First-principles data

At the rSCAN level, cubic barium stannate (Pm-3m, no. 221) shows a lowest optical phonon at the zone centre (negative if imaginary) of 136.3 cm⁻¹.

According to PBEsol, cubic Hg3Bi (Fm-3m, no. 225) has a lowest optical phonon at the zone centre (negative if imaginary) of 52.00 cm⁻¹.

According to SevenNet-l3i5+D3(BJ) (machine-learned potential), Al2PAs (R3m) (+1.5% uniaxial strain along [11-20]) has a lowest optical phonon at the zone centre (negative if imaginary) of 86.00 cm⁻¹.

According to MACE-MPA-0 (machine-learned potential), KScO2 (R-3m) (+1.6% biaxial strain in the (0001) plane, other dimensions held) has a lowest optical phonon at the zone centre (negative if imaginary) of 108.7 cm⁻¹.

At the PBE+D3(BJ) level, hexagonal ordered W0.5Mo0.5SSe (P-6m2, no. 187) (+2% uniaxial strain along [1-100], other dimensions held) shows a lowest optical phonon at the zone centre (negative if imaginary) of 27.64 cm⁻¹.

At the PET-OMAD-S (machine-learned potential) level, hexagonal MoPdGe (P-62m, no. 189) shows a lowest optical phonon at the zone centre (negative if imaginary) of 116.4 cm⁻¹.

According to GFN1-xTB (tight binding), tetragonal InGa2SbN4 (P-42m, no. 111) has a lowest optical phonon at the zone centre (negative if imaginary) of 70.47 cm⁻¹.

At the LDA level, orthorhombic W2MoSi6 (C222, no. 21) (-1.2% biaxial strain in the (010) plane) shows a lowest optical phonon at the zone centre (negative if imaginary) of 161.0 cm⁻¹.

At the PET-MAD-S 1.6 (machine-learned potential) level, orthorhombic ordered W0.75Mo0.25O3 (Amm2, no. 38) shows a lowest optical phonon at the zone centre (negative if imaginary) of -153.2 cm⁻¹.

At the PET-OMat-S (machine-learned potential) level, a sheet of SnSe2 shows a lowest optical phonon at the zone centre (negative if imaginary) of 103.7 cm⁻¹.

According to PET-OMat-S (machine-learned potential), monoclinic Pb4ZnS4Se (Cm, no. 8) has a lowest optical phonon at the zone centre (negative if imaginary) of 31.59 cm⁻¹.

According to PBEsol, tetragonal CrHfCN (P4/mmm, no. 123) has a lowest optical phonon at the zone centre (negative if imaginary) of 147.8 cm⁻¹.

According to PBE, Pb3Hf2TiO9 (P4/mmm) has a lowest optical phonon at the zone centre (negative if imaginary) of -231.6 cm⁻¹.

At the LDA level, orthorhombic CuGaAl (Pmmm, no. 47) shows a lowest optical phonon at the zone centre (negative if imaginary) of 58.59 cm⁻¹.

According to SevenNet-l3i5+D3(BJ) (machine-learned potential), hexagonal barium chloride (-1% uniaxial strain along [11-20]) has a lowest optical phonon at the zone centre (negative if imaginary) of 37.43 cm⁻¹.

At the PET-MAD-S 1.6 (machine-learned potential) level, Ru (ruthenium) (+2.25% biaxial strain in the (0001) plane, other dimensions held) shows a lowest optical phonon at the zone centre (negative if imaginary) of 182.9 cm⁻¹.

According to SevenNet-l3i5 (machine-learned potential), Ga7N2As5 (R3m) has a lowest optical phonon at the zone centre (negative if imaginary) of 28.47 cm⁻¹.

At the vdW-DF-C09 level, beta-LiAg (Pm-3m, no. 221) (-2% uniaxial strain along [110]) shows a lowest optical phonon at the zone centre (negative if imaginary) of 332.0 cm⁻¹.

According to revPBE+D3(BJ), cubic HgTe (mercury telluride) (F-43m, no. 216) (+0.8% uniaxial strain along [001]) has a lowest optical phonon at the zone centre (negative if imaginary) of 114.6 cm⁻¹.

At the PET-OMat-S (machine-learned potential) level, trigonal TiNbW2Co8 (P3m1, no. 156) shows a lowest optical phonon at the zone centre (negative if imaginary) of 27.79 cm⁻¹.

At the PET-OMAD-S (machine-learned potential) level, beta-MoGe2 (I4/mmm) shows a lowest optical phonon at the zone centre (negative if imaginary) of 187.1 cm⁻¹.

According to PET-OMat-S (machine-learned potential), tetragonal LaLuAl2O6 (I-42m, no. 121) has a lowest optical phonon at the zone centre (negative if imaginary) of -161.6 cm⁻¹.

According to PBEsol, orthorhombic YNbO4 (yttrium niobate) (Cmmm, no. 65) (at 3 GPa) has a lowest optical phonon at the zone centre (negative if imaginary) of -162.5 cm⁻¹.

According to PBEsol, B1 zinc oxide (-1% biaxial strain in the (001) plane) has a lowest optical phonon at the zone centre (negative if imaginary) of 187.2 cm⁻¹.

According to PBEsol, MgO (magnesium oxide) (+0.8% biaxial strain in the (001) plane) has a lowest optical phonon at the zone centre (negative if imaginary) of 367.8 cm⁻¹, a mean electronic relative permittivity of 3.179, a long-wavelength refractive index (mean over directions) of 1.783 and a birefringence (extraordinary less ordinary index) of -0.008. Experimentally, unstrained MgO (Fm-3m) has an electronic permittivity of 2.95 (square of refractive index) and a refractive index of 1.7366 (at 589 nm, isotropic).

According to PBE, tetragonal La2RuAlO6 (P4/mmm, no. 123) has a lowest optical phonon at the zone centre (negative if imaginary) of -188.1 cm⁻¹.

According to SevenNet-l3i5+D3(BJ) (machine-learned potential), InN (indium nitride) (+1% biaxial strain in the (10-10) plane) has a lowest optical phonon at the zone centre (negative if imaginary) of 83.81 cm⁻¹.

At the PBE level, Zr2CN (P4/mmm) shows a lowest optical phonon at the zone centre (negative if imaginary) of 209.2 cm⁻¹.

According to PBEsol, rhombohedral CdGeO3 (cadmium metagermanate) (R-3c, no. 167) has a lowest optical phonon at the zone centre (negative if imaginary) of 58.37 cm⁻¹.

At the PET-OMAD-S (machine-learned potential) level, trigonal Ta4WVC6 (P3m1, no. 156) shows a lowest optical phonon at the zone centre (negative if imaginary) of 66.29 cm⁻¹.

At the PBE level, sulvanite-type copper tantalum sulfide (P-43m, no. 215) shows a lowest optical phonon at the zone centre (negative if imaginary) of 82.75 cm⁻¹, a mean electronic relative permittivity of 6.035, a long-wavelength refractive index (mean over directions) of 2.457 and a birefringence (extraordinary less ordinary index) of 0.000. When Cu3TaS4 (P-43m) is measured, the refractive index is 2.19 (film, at 852 nm, optical interference fringes).

According to PBEsol, rhombohedral BiTlSe2 (R-3m, no. 166) has a lowest optical phonon at the zone centre (negative if imaginary) of 45.51 cm⁻¹.